Calculations on Cs2ZnI4 in P21/m, No. 11 with DFT-PBEsol yield an average of the 4 shortest interatomic distances from the Zn site of 2.605 Å.

Calculations on Co3Ga in Cmcm, No. 63 (without spin polarization) with hybrid DFT (HSE06) yield a calculated electronic band gap of 0.0 eV.

Calculations on Pb5STe4 in R-3m (+2.25% biaxial strain in the (11-20) plane) with DFT-PBEsol yield an average volume per atom of 33 A^3/atom.

With PET-OMat-S (machine-learned potential), we obtain for Cu2CaSiSSe3 in Cm a ΔH_f of -0.7 eV/atom.

Calculations on Fe3Ru4Si in I4/mmm, No. 139 with HISS yield an electronic density of states near the Fermi level (within about 0.4 eV) of 0.423 states/eV per atom and a largest on-site spin moment of 3.698 μ_B.

Calculations on FeCuSi in P63/mmc, No. 194 with PBEsol+SOC (remark: not the ground state) yield a net spin moment of 0.4 μB per atom.

With MS1, we obtain for Ni2Sn3 in P-3m1, No. 164 an electronic density of states near the Fermi level (within about 0.2 eV) of 0.522 states/eV per atom.

With HSE06+D3, we obtain for C3H3BrO2 in Cmc21, No. 36 (external pressure of 4 GPa) an a of 5.771 Å, a cell length b of 10.09 Å, a c lattice constant of 6.290 Å, a crystallographic density D_x of 2.737 g/cm³, an average nearest-neighbor distance of 1.204 Å and a shortest center-to-vertex distance in the H coordination polyhedron of 1.016 Å. When C3H3BrO2 (Cmc21) is measured, a = 6.503, b = 10.85, c = 6.429 Å (291 K, diffraction, on the paper's own axes).

With DFT (r2SCAN), we obtain for YGaO3 in Imma, No. 74 a bulk modulus of 190 GPa.

Calculations on Na2MgSnCl6 in R3, No. 146 with evGW0@r2SCAN yield a calculated direct gap E_g,dir of 5.938 eV.

With PET-MAD-S 1.6 (machine-learned potential), we obtain for LaY5As6 in C2/m, No. 12 (-1% equibiaxial strain in (010)) an average volume per atom of 25 A^3/atom.

With PET-MAD-S 1.6 (machine-learned potential), we obtain for GaIn2N3 in Imm2, No. 44 an average volume per atom of 14 A^3/atom.

Calculations on Y9Al3SO2 in P-3m1, No. 164 with DFT (r2SCAN) yield an electronic density of states near the Fermi level (within about 0.4 eV) of 0.614 states/eV per atom.

Calculations on B6Bi in R-3m, No. 166 with DFT (r2SCAN) yield an electron band mass of 0.15 mₑ.

With DFT (r2SCAN), we obtain for NaBiTi2O6 in P4mm, No. 99 a ΔH_f of -2.6 eV/atom.

Calculations on ZrPt6Cu in P4/mmm, No. 123 (external pressure of 16 GPa) with DFT (r2SCAN) yield an electronic density of states near the Fermi level (within about 0.2 eV) of 0.769 states/eV per atom.

Calculations on NbRu3 in I4/mmm, No. 139 (fixed NbAl3 cell) with DFT (r2SCAN) yield an electronic density of states near the Fermi level (within about 0.2 eV) of 1.216 states/eV per atom and a mean magnitude of the group velocity on the Fermi surface of 3.881 10⁵ m/s.

With hybrid DFT (HSE06), we obtain for TeSe3O in P1, No. 1 (external pressure of 1 GPa) a calculated direct gap E_g,dir of 1.966 eV.

With DFT (r2SCAN), we obtain for Cu5Si in C2/m, No. 12 an electronic density of states near the Fermi level (within about 0.2 eV) of 0.273 states/eV per atom.

With r2SCAN+rVV10, we obtain for Ac2CrAlO6 in P4/mmm (remark: not the ground state) a ΔH_f of -3.5 eV/atom.

Calculations on Mo3Pt2NiSi3 in P3m1, No. 156 with LAK yield an electronic density of states near the Fermi level (within about 0.2 eV) of 0.500 states/eV per atom.

Calculations on UAu2 in Cmmm, No. 65 (+2% equibiaxial strain in (001)) with DFT-PBEsol yield an a of 4.903 Å, a cell length b of 8.475 Å, a c lattice constant of 2.880 Å, a crystallographic density D_x of 17.54 g/cm³, an average nearest-neighbor distance of 2.843 Å and a shortest center-to-vertex distance in the Au coordination polyhedron of 2.825 Å.

With rMS-RPBEl, we obtain for Mn3P in P6322, No. 182 (remark: not the ground state; doubtful: the cells may be in different spin or electronic states, so their differences needn't come from the stated change) an electronic density of states near the Fermi level (within about 0.2 eV) of 0.710 states/eV per atom, a spin polarization ratio near the Fermi energy of 15.89 % and a largest on-site spin moment of 2.077 μ_B.

With hybrid DFT (HSE06), we obtain for Na4BaAs2 in R-3m (+1% biaxial strain in the (10-10) plane) a calculated direct gap E_g,dir of 1.151 eV, a directional harmonic mean hole mass ⟨1/m_h*⟩⁻¹ of 0.636 mₑ, a strain-induced change in total energy of 1.070 meV per atom and a mean in-plane normal stress in the tension-positive convention of 0.560 GPa.